Calculated properties

r²SCAN+rVV10 run on lithium triniobate (LiNb₃O₈) (P2₁/c) finished: average volume per atom = 11.3 Å3/atom; vs measured: volume 11.39 Å³/atom (diffraction)
r²SCANh run on α-arsenic tritelluride finished: shear modulus (isotropic average) = 12.8 GPa, Young's modulus (isotropic average) = 30.7 GPa, ν_iso = 0.203, elastic tensor component C11 = 21.5 GPa, elastic tensor component C12 = 4.8 GPa, elastic tensor component C13 = 4.1 GPa
SCAN run on Tl₂SnS₃ (C2/m) finished: average volume per atom = 27.9 Å3/atom; vs measured: volume 27.15 Å³/atom (diffraction)
AM05 run on α-tin monoselenide (Pnma) finished: unit cell dimension a = 11.446 Å, cell length b = 4.146 Å, lattice parameter c = 4.428 Å; vs measured: a = 11.501, b = 4.153, c = 4.445 Å (orthorhombic Pnma layered, 295 K, earlier experimental crystal structure, on the paper's own axes)
PBE0 run on zinc-blende InP (F-43m) finished: average volume per atom = 25.6 Å3/atom; vs measured: volume 25.41 Å³/atom (diffraction)
DFT-HSE06 run on α-cobalt iodide finished: E_form = -0.61 eV atom⁻¹; vs measured: formation enthalpy -21 kcal/mol, or -0.304 eV/atom (CdI2 type, 298 K)
optB86b-vdW run on perovskite potassium trifluorozincate (Pm-3m) finished: E_form = -2.70 eV atom⁻¹
DFT-PBEsol run on chalcopyrite zinc tin antimonide finished: unit cell dimension a = 6.275 Å, lattice parameter c = 12.610 Å; vs measured: a = 6.273, c = 12.546 Å (chalcopyrite, 298 K)
PBE+D3 run on CeCoIn5 (P4/mmm) finished: average volume per atom = 22.4 Å3/atom; vs measured: volume 22.80 Å³/atom (diffraction)
vdW-DF-cx run on rock salt europium(II) oxide finished: compression modulus = 110 GPa; vs measured: bulk modulus 107 GPa
r²SCAN0 run on beryllium hexaaluminate (BeAl₆O₁₀) (P2₁/c) finished: calculated bandgap = 8.97 eV
PBEsol, Reuss's bound, as under hydrostatic pressure run on PbAlO(BO₃) (Pnma) finished: compression modulus = 67 GPa
PET-OMAD, harmonic, on a structure that the potential relaxed and DFT didn't run on tetragonal zinc difluoride (remark: without LO-TO splitting) finished: highest-frequency Γ mode without LO–TO splitting = 502 cm-1; vs measured: highest zone-centre phonon 522 cm⁻¹ (rutile, single crystal, B2g, Raman)
r²SCANh run on C15 NbCr₂ finished: magnetization M = 0.07 Bohr magnetons per atom
HSE06+D3 run on Mo₅Ge₃ (P6₃/mcm) finished: average volume per atom = 14.5 Å3/atom
revPBE run on cesium tin triiodide (CsSnI₃) (Pnma) (remark: it relaxed far from the starting structure) finished: unit cell dimension a = 9.067 Å, cell length b = 12.751 Å, lattice parameter c = 8.933 Å; vs measured: a = 10.35, b = 4.763, c = 17.684 Å (300 K, X-ray diffraction, on the paper's own axes)
vdW-DF2 run on rock salt titanium monocarbide finished: average volume per atom = 10.7 Å3/atom; vs measured: volume 10.13 Å³/atom (diffraction)
PBE0 run on Ag₈SnSe₆ (Pmn2₁) (remark: it relaxed far from the starting structure) finished: calculated bandgap = 1.34 eV; vs measured: band gap 0.8 eV (powder, optical absorption)
B3LYP run on osmium (Os) (P6₃/mmc) finished: elastic tensor component C33 = 823 GPa, elastic tensor component C44 = 260 GPa, elastic tensor component C66 = 252 GPa; vs measured: C33 819.9 GPa (single crystal, 300 K), C44 270 GPa (single crystal), C66 268 GPa (single crystal)
r²SCANh run on Heusler Cu₂NiSn finished: average volume per atom = 13.4 Å3/atom; vs measured: volume 13.26 Å³/atom (diffraction)
revPBE run on B2 thallium(I) chloride finished: high-frequency dielectric constant = 4.56; vs measured: electronic permittivity 5.1 (square of refractive index)
PBE0 run on cesium (Cs) (Im-3m) finished: unit cell dimension a = 6.250 Å; vs measured: a = 6.05 Å (bcc, equilibrium value at absolute zero)
MS2 run on spinel magnesium chromite (remark: in its own antiferromagnetic order) finished: magnetization M = 0.00 Bohr magnetons per atom
BLYP run on tetragonal silver thiogallate (remark: without LO-TO splitting) finished: highest-frequency Γ mode without LO–TO splitting = 308 cm-1; vs measured: highest zone-centre phonon 368 cm⁻¹ (a transverse E mode)
AFQMC, under hydrostatic pressure run on rubidium calcium fluoride (RbCaF₃) (Pm-3m), structure from r2SCAN relaxation (remark: in a supercell of 5 atoms, carried to the infinite crystal by the RPA) finished: compression modulus = 54 GPa; vs measured: bulk modulus 50.33 GPa (perovskite, 298 K, adiabatic, ultrasonic pulse)
B3LYP run on KInSe₂ (C2/c) finished: average volume per atom = 34.2 Å3/atom; vs measured: volume 31.17 Å³/atom (diffraction)
BEEF-vdW run on zinc blende mercuric selenide (F-43m) finished: compression modulus = 37 GPa; vs measured: bulk modulus 50 GPa (zincblende)
DFT (LDA) run on pyrite-type rhodium diselenide finished: magnetization M = 0.00 Bohr magnetons per atom
DFT-PBE run on gadolinium manganite (GdMnO₃) (Pnma) finished: E_form = -2.60 eV atom⁻¹
r²SCAN+D4 run on double perovskite Sr₂InNbO₆ (P2₁/c) finished: static dielectric constant κ = 24.2; vs measured: Sr2InNbO6 (phase not stated): static permittivity 26 (ceramic, microwave frequency)
r²SCANh run on Ba₂GdInTe₅ (Cmc2₁) finished: spin moment per Gd atom = 7.05 Bohr magnetons
vdW-DF2 run on gallium(III) phosphide (GaP) finished: E_form = -0.42 eV atom⁻¹; vs measured: formation enthalpy -24 kcal/mol (298 K)